Calculated properties

At the GFN1-xTB (tight binding) level, Ga7NP6 in I-4m2, No. 119 shows a lowest zone-center optical phonon frequency (negative if imaginary) of 53.90 cm⁻¹.
At the r²SCAN level, zinc-blende beryllium telluride (-2.25% [110] uniaxial strain, lateral dimensions fixed) shows a lowest zone-center optical phonon frequency (negative if imaginary) of 463.5 cm⁻¹.
According to SevenNet-l3i5 (machine-learned potential), Ti2PdIn in P4/mmm, No. 123 has a lowest zone-center optical phonon frequency (negative if imaginary) of 79.43 cm⁻¹.
At the PET-OMAD-S (machine-learned potential) level, ZrAl2Ge in I4/mmm, No. 139 shows a lowest zone-center optical phonon frequency (negative if imaginary) of 101.9 cm⁻¹.
At the PET-OMat-S+D3(BJ) (machine-learned potential) level, PbZn4Se5 in Imm2, No. 44 shows a lowest zone-center optical phonon frequency (negative if imaginary) of 17.07 cm⁻¹.
At the r²SCAN level, rhombohedral barium titanium oxide (+1% uniaxial deformation along [11-20]) shows a lowest zone-center optical phonon frequency (negative if imaginary) of 88.18 cm⁻¹ and a phonon thermal conductivity κph in the plane normal to c at 300 K of 5.697 W/m-K. Experimentally, unstrained BaTiO3 (P4mm) has a thermal conductivity of 5.5 W/(m K) (in the basal plane, 300 K, steady state).
According to PBEsol, orthorhombic lanthanum yttrium oxide has a lowest zone-center optical phonon frequency (negative if imaginary) of 61.66 cm⁻¹, an average electronic part of the relative permittivity of 4.654 and a polarization-averaged long-wavelength refractive index of 2.157.
At the r²SCAN level, ZrZnCu4 in F-43m, No. 216 (same cell size and shape as ZrAuCu4) shows a lowest zone-center optical phonon frequency (negative if imaginary) of 101.8 cm⁻¹.
At the HSE06 level, CaMg5P4 in P-3m1, No. 164 (+0.8% biaxial strain parallel to (0001)) shows a lowest zone-center optical phonon frequency (negative if imaginary) of 87.09 cm⁻¹.
According to PBEsol, Si2GeSn in R-3m, No. 166 has a lowest zone-center optical phonon frequency (negative if imaginary) of 49.80 cm⁻¹.
According to r2SCAN+rVV10, ZrPt2S2Te4 in P3m1 has a lowest zone-center optical phonon frequency (negative if imaginary) of 24.42 cm⁻¹.
At the GFN1-xTB (tight binding) level, TiZr2S2Se4 in C2/m (+0.75% biaxial strain in the (010) plane) (remark: doubtful: it relaxed to a cell whose proportions differ from the given one's by over 8%) shows a lowest zone-center optical phonon frequency (negative if imaginary) of 44.85 cm⁻¹.